DFT results

monoclinic I5 In1 K2 (C2)
functional: DFT (PBEsol)
remark: without LO-TO splitting
highest optical phonon frequency at Γ: 174 cm-1

AlWN3 (P21/m)
functional: DFT (PBEsol)
remark: without LO-TO splitting
highest optical phonon frequency at Γ: 987 cm-1

monoclinic Hf1 Se1 Te1 (C2/m)
functional: r2SCAN+rVV10
remark: without LO-TO splitting
highest optical phonon frequency at Γ: 206 cm-1

tetragonal Lu1 Sb1 Sr1 (I4/mmm)
functional: r2SCAN meta-GGA
remark: without LO-TO splitting
highest optical phonon frequency at Γ: 129 cm-1

trigonal Ca2 O2 Se1 Te1 Zn2 (P3m1)
functional: DFT (PBEsol)
remark: without LO-TO splitting
highest optical phonon frequency at Γ: 580 cm-1

cubic Al1 Co1 Nb1 Ni1 (F-43m)
functional: HSE06 hybrid DFT
remark: doubtful; without LO-TO splitting
highest optical phonon frequency at Γ: 303 cm-1

monoclinic Au1 Ca2 Ga3 (Cm), -1.6% [001] uniaxial strain
functional: r2SCAN meta-GGA
remark: without LO-TO splitting
highest optical phonon frequency at Γ: 220 cm-1

trigonal elemental selenium (P3121)
functional: r2SCAN+D3(BJ)
remark: without LO-TO splitting
highest optical phonon frequency at Γ: 234 cm-1
measured: highest zone-centre phonon = 237 cm⁻¹ (trigonal, A1 mode, Raman scattering)

monoclinic Hf1 S3 Se1 Zr1 (Pm)
functional: HSE06+D3
remark: without LO-TO splitting
highest optical phonon frequency at Γ: 326 cm-1

LaIBr2 (Cmc21), -1% uniaxial strain along [100]
functional: CHGNet 0.3.0+D3(BJ) (machine-learned potential)
remark: doubtful: it relaxed to a cell whose proportions differ from the given one's by over 8%; without LO-TO splitting
highest optical phonon frequency at Γ: 119 cm-1

La3H3I2ClBr3 (Cm)
functional: PET-OMat-S+D3(BJ) (machine-learned potential)
remark: without LO-TO splitting
highest optical phonon frequency at Γ: 1058 cm-1

trigonal S5 Se1 Ta1 Ti2 (P3m1)
functional: rVV10
remark: without LO-TO splitting
highest optical phonon frequency at Γ: 372 cm-1

HfZrSe2Te2 (P-6m2)
functional: BEEF-vdW
remark: without LO-TO splitting
highest optical phonon frequency at Γ: 230 cm-1

cubic Be5 Pt1 (F-43m), [001], [110] shear strain component = +3.38%
functional: DFT (PBEsol)
remark: without LO-TO splitting
highest optical phonon frequency at Γ: 893 cm-1

orthorhombic In1 N4 Sc2 Y1 (Pmmm)
functional: PET-OMat-S (machine-learned potential)
remark: without LO-TO splitting
highest optical phonon frequency at Γ: 589 cm-1

Sn3InO (Pm-3m)
functional: HSE06 hybrid DFT
remark: without LO-TO splitting
highest optical phonon frequency at Γ: 91 cm-1

hexagonal zinc(II) oxide (P63mc)
functional: r2SCAN meta-GGA
remark: without LO-TO splitting
highest optical phonon frequency at Γ: 564 cm-1

tetragonal Cd1 Fr2 H4 (I4/mmm), [001], [110] shear strain component = +5.4%
functional: HISS
remark: without LO-TO splitting
highest optical phonon frequency at Γ: 1116 cm-1

B19 TiAu martensite, under biaxial strain of -2% in the (100) plane
functional: r2SCAN meta-GGA
remark: without LO-TO splitting
highest optical phonon frequency at Γ: 227 cm-1

TiMo2AlC2 (P63/mmc)
functional: HSE06 hybrid DFT
remark: without LO-TO splitting
highest optical phonon frequency at Γ: 759 cm-1
measured: highest zone-centre phonon = 704.2 cm⁻¹ (powder, Raman)

ZrNbTi2N4 (Pmm2)
functional: DFT (PBEsol)
remark: without LO-TO splitting
highest optical phonon frequency at Γ: 687 cm-1

Cs2CdS2 (Ibam)
functional: DFT (PBEsol)
remark: without LO-TO splitting
highest optical phonon frequency at Γ: 268 cm-1

orthorhombic In5 Sn1 (Cmmm)
functional: PET-OMAD-S (machine-learned potential)
remark: without LO-TO splitting
highest optical phonon frequency at Γ: 106 cm-1

cubic Ag1 Cu4 In1 (F-43m)
functional: DFT (PBEsol)
remark: without LO-TO splitting
highest optical phonon frequency at Γ: 319 cm-1

orthorhombic Ge1 Pb2 S1 Se2 (Imm2)
functional: r2SCAN meta-GGA
remark: without LO-TO splitting
highest optical phonon frequency at Γ: 195 cm-1

orthorhombic Cu2 Ir1 Ni1 (Pmm2)
functional: DFT (PBEsol)
remark: without LO-TO splitting
highest optical phonon frequency at Γ: 253 cm-1

YGaCO (P63mc)
functional: HSE06 hybrid DFT
remark: without LO-TO splitting
highest optical phonon frequency at Γ: 669 cm-1

monoclinic C2 F4 S2 (P21/c)
functional: rVV10
remark: without LO-TO splitting
highest optical phonon frequency at Γ: 1057 cm-1

tetragonal Ni1 Ti1 Zr2 (P4/mmm)
functional: DFT-LDA
remark: without LO-TO splitting
highest optical phonon frequency at Γ: 258 cm-1

monoclinic Ag1 Cu1 Ga2 S1 Te3 (Cm), under biaxial strain of +3% in the (001) plane
functional: BEEF-vdW
remark: without LO-TO splitting
highest optical phonon frequency at Γ: 262 cm-1

α-cristobalite silicon dioxide
functional: r2SCAN meta-GGA
remark: without LO-TO splitting
highest optical phonon frequency at Γ: 1203 cm-1
measured: highest zone-centre phonon = 1196 cm⁻¹ (powder, infrared spectroscopy)

NaGaGeO4 (I-4)
functional: DFT (PBEsol)
remark: without LO-TO splitting
highest optical phonon frequency at Γ: 812 cm-1